formula	space group	method	bulk modulus [GPa]	experiment
orthorhombic YSc2O4	Cmcm	DFT (r2SCAN)	184	-
orthorhombic Cs2CoSiO4	Cmc2_1	r2SCAN+U	39	-
HoMn6Sn6	P6/mmm	DFT (r2SCAN)	65	-
CuInSnS4 thiospinel	Imma	DFT (r2SCAN)	78	-
NaHf3N4	P63/mmc	DFT (PBEsol)	163	-
monoclinic Cu2CdSnSe3S	Cm	DFT (r2SCAN)	63	-
Mg4Ag5In	P4/mmm	DFT (r2SCAN)	71	-
monoclinic lithium metaarsenate	C2/c	DFT (r2SCAN)	53	-
Ba3Sn4Bi	I4/mcm	r2SCAN+rVV10	32	-
monoclinic BaW2O6	C2/m	r2SCAN+U	91	-
orthorhombic perovskite sodium antimonate	-	DFT (r2SCAN)	150	-
cubic CsNbN2	Fd-3m	DFT (r2SCAN)	104	-
antiperovskite La3InN	Pm-3m	r2SCAN+rVV10	71	-
RbPd2Se3	P-3m1	DFT (r2SCAN)	25	-
tetragonal LiMgZr	P4/nmm	DFT (r2SCAN)	36	-
tetragonal In2SbTe	P4/mmm	r2SCAN+rVV10	55	-
BaNd2ZnO5	I4/mcm	DFT (r2SCAN)	129	-
MnRhAl2	P4/mmm	DFT (r2SCAN)	131	-
orthorhombic Li2GeTe3	Cmc2_1	DFT (r2SCAN)	23	-
hexagonal Mo4Ni3	P6/mmm	DFT (r2SCAN)	258	-
SrZrO3	Pnma	DFT (r2SCAN)	160	bulk modulus 157 GPa (powder, quoted from McKnight et al. and Knight and Bull)
hexagonal ZnSc4N3	P6_3/mmc	DFT (r2SCAN)	138	-
Sr2N	R-3m	r2SCAN+rVV10	28	bulk modulus 33 GPa (synchrotron powder XRD in a diamond-anvil cell at room temperature)
GdRh	Pm-3m	DFT (r2SCAN)	109	-